Formula, Symmetry, Case, experimental value, Theory, Remark, Result
GeO, I4/m, -, -, r²SCAN+rVV10, -, volume per atom 17 Å^3/atom
Cs₂LiBiCl₆, Fm-3m, lattice fixed to that of Cs₂LiInCl₆, -, PET-OMAD-S (machine-learned potential), -, G_VRH 15.84 GPa; E_VRH 40.92 GPa; elastic stiffness coefficient c11 56.91 GPa; elastic stiffness coefficient c12 20.60 GPa; elastic stiffness coefficient c44 14.46 GPa; ν_H 0.291
Ga₄Bi₃Sb, I4mm, -, -, PBEsol, -, bulk modulus B_0 45 GPa
γ-Li₃PO₄, -, biaxially strained by +1% in the (010) plane, "unstrained Li3PO4 (Pnma): optical gap 8.37 eV (single crystal, 78 K, optical absorption edge at K = 100 cm-1)", AM05, -, calculated band gap 6.0 eV
MnGa2S2Se2, P1, -, -, LC-ωPBE, without LO-TO splitting, highest phonon wavenumber at q = 0 (without LO–TO splitting) 380 1/cm
Co₂NiPt₃, P3m1, -, -, EAM (force field), -, elastic stiffness coefficient c44 57.55 GPa; ν_H 0.377; longitudinal sound velocity v_l (polycrystalline) 4.296 km/s; polycrystalline transverse sound velocity 1.908 km/s; Debye temperature from elastic constants 273.5 K
KNbS₃, Pm-3m, -, -, PET-OMat-S (machine-learned potential), -, volume per atom 23 Å^3/atom
AlVO3, C2/m, spins 120° spiral, -, PBEsol, -, calculated band gap 0.0 eV
B₅NPAs₃, Imm2, -, -, HSE06, -, calculated band gap 1.1 eV
LaNi₄Al, Cmmm, -, -, SevenNet-l3i5 (machine-learned potential), -, volume per atom 15 Å^3/atom
Cs₂NaLi₂Br₅, P1, "uniaxially strained by +3% along [100], zero transverse strain", -, evGW0@r²SCAN, -, calculated band gap 7.1 eV
Ti2Si2O7, C2/m, +1.5% uniaxial strain along [010], -, LDA, -, net magnetization 0.2 μB per atom
Hf₃V₂C₃N₂, I4/mmm, -, -, r2SCAN, -, calculated band gap 0.0 eV
CoGaB₂O₆, R-3, ferromagnetic, -, CAM-B3LYP, -, calculated band gap 5.6 eV
Cu₂BiAlSe₄, I-42m, -, -, HSE06, -, calculated band gap 0.9 eV
ZrCu₂Sb, P6₃/mmc, -, -, PBEsol, without LO-TO splitting, highest phonon wavenumber at q = 0 (without LO–TO splitting) 197 1/cm
Ti2CuAl2, I4mm, -1% biaxial strain in the (001) plane, -, PBEsol, -, volume per atom 15 Å^3/atom
GeC, P3m1, at 20 GPa, -, r2SCAN, -, ΔV/V_0 -8.420 %
beta-NiMn, -, biaxially strained by -0.5% in the (001) plane, unstrained NiMn (Pm-3m): volume 13.23 Å³/atom (diffraction), LDA, -, volume per atom 11 Å^3/atom
Rb₄Te₃Se, Pm, biaxially strained by -3% in the (001) plane, -, PET-OMAD-S+D3(BJ) (machine-learned potential), -, elastic strain energy 8.869 meV per atom; average in-plane stress (tensile positive) -1.568 GPa
NaBaZrNbO6, F-43m, -, -, HSE06@PBE, -, calculated smallest valence-to-conduction band gap at the same k-point 4.257 eV
TaC, P-62m, biaxially strained by -1% in the (10-10) plane, unstrained TaC (Fm-3m): volume 11.04 Å³/atom (diffraction), PBEsol, -, volume per atom 12 Å^3/atom
CsScSSe, R3m, -, -, DD-PBE0, -, calculated band gap 2.4 eV
C₁₂H₁₂Br₄CuN₂, P-1, biaxially strained by +1.6% in the (100) plane, -, r²SCAN+D3(BJ), -, maximum distance from Cu to its first-shell neighbors 2.454 Å